Simulation summary

When LiDy$_{6}$S$_{8}$ in #12 is calculated with r²SCAN, the V/N is 22.0 Å³/atom.
We ran r²SCAN on LaPd$_{2}$Sb$_{2}$ in #129 and found that its V/N is 23.0 Å³/atom.
We ran r²SCAN on Pd$_{6}$Au$_{5}$Ge in #71 and found that its V/N is 16.0 Å³/atom.
When Ni$_{2}$Ta$_{8}$O$_{15}$ in #15 is calculated with r²SCAN, the V/N is 11.2 Å³/atom.
Measurements on Ba4Si3Br2 (P21/c) find a volume of 31.82 Å³/atom (diffraction). When Ba$_{4}$Si$_{3}$Br$_{2}$ in #14 is calculated with r2SCAN+rVV10, the V/N is 31.8 Å³/atom.
When iron antimonate in #65 is calculated with HSE06, the V/N is 11.0 Å³/atom.
When NdPt2In7 in I4/mmm is calculated with r2SCAN+rVV10, the V/N is 23.0 Å³/atom.
We ran r²SCAN on Mg$_{2}$Zn$_{3}$Sn$_{6}$ in #63 and found that its V/N is 24.1 Å³/atom.
In experiments on CaZrSi2O7 (C2), the volume is 12.38 Å³/atom (diffraction). When CaZrSi$_{2}$O$_{7}$ in #5 is calculated with r²SCAN, the V/N is 12.4 Å³/atom.
When Mn$_{3}$Fe$_{2}$Si$_{3}$ in #193 is calculated with r²SCAN, the V/N is 12.2 Å³/atom.
We ran r²SCAN on C54 RuAl$_{2}$ and found that its V/N is 13.7 Å³/atom.
When NaZn$_{2}$GaSe$_{4}$ in #82 is calculated with r2SCAN+rVV10, the V/N is 24.3 Å³/atom.
We ran r²SCAN on Fe$_{3}$Pt$_{4}$Ag in #123 and found that its V/N is 14.5 Å³/atom.
As measured, PbSe (Fm-3m) has a volume of 28.45 Å³/atom (120 K, diffraction). We ran r2SCAN+rVV10 on rock-salt PbSe in Fm-3m and found that its V/N is 29.0 Å³/atom.
We ran r²SCAN on Sr4Pd3P in Pmm2 and found that its V/N is 27.4 Å³/atom.
As measured, LiCuO (I4/mmm) has a volume of 11.50 Å³/atom (diffraction). When LiCuO in #139 is calculated with r²SCAN, the V/N is 11.2 Å³/atom.